Formula & Symmetry & System & Theory & Remark & Result & experimental value \\
\hline
InCdBiBr$_5$Cl & #1 & - & r2SCAN+SOC & - & formation enthalpy -0.99 eV atom⁻¹ & - \\
YNi$_2$GeAs & #107 & - & DFT-LDA & - & volume 15.2 Å3/atom & - \\
anti-CdI2-type dititanium oxide & #164 & - & MS-B86bl & - & volume 12.3 Å3/atom & - \\
SrBi2S6 & P-31m & +1% uniaxial strain along [1-100] & r2SCAN meta-GGA & without LO-TO splitting & highest-frequency Γ mode without LO–TO splitting 300 cm-1 & - \\
K2BeGeTe4 & I-4 & - & GGA-PBEsol & - & volume 32.7 Å3/atom & - \\
Ag$_2$HgGeTe$_4$ & #82 & ε$_{biax}$ = +0.75% in the (001) plane & MACE-MPA-0 (machine-learned potential) & - & lowest zone-center optical phonon frequency (negative if imaginary) 27.26 cm-1 & - \\
NbNi2Cu & I4/mmm & - & r2SCAN-L & - & formation enthalpy -0.14 eV atom⁻¹ & - \\
InWN$_3$ & #161 & using the YWN$_3$ cell parameters & GGA-PBEsol & without LO-TO splitting & highest-frequency Γ mode without LO–TO splitting 910 cm-1 & - \\
RhO2F6 & P-1 & at 2 GPa & rVV10 & - & magnetic moment 0.11 μB per atom & - \\
NbAs & P-6m2 & - & MACE-MPA-0 (machine-learned potential) & - & volume 17.6 Å3/atom & NbAs (I41md): volume = 17.39 Å³/atom (diffraction) \\
Sc$_3$GeO & #221 & - & r2SCAN meta-GGA & - & volume 16.2 Å3/atom & - \\
Cs2SrMg2S4 & C2/m & +0.8% biaxial strain in the (001) plane & DD-PBE0 & - & calculated VBM–CBM gap 4.56 eV & - \\
Ga5AlP4Sb2 & Pmm2 & - & HSE06 hybrid DFT & - & volume 23.0 Å3/atom & - \\
TiVAl$_2$ & #123 & - & MACE-MPA-0 (machine-learned potential) & - & volume 15.3 Å3/atom & - \\
LaRhSn$_3$ & #107 & - & GGA-PBEsol & without LO-TO splitting & highest-frequency Γ mode without LO–TO splitting 236 cm-1 & - \\
ordered PbS$_{0.375}$Se$_{0.125}$Te$_{0.5}$ & #166 & - & r2SCAN meta-GGA & - & calculated VBM–CBM gap 0.87 eV & - \\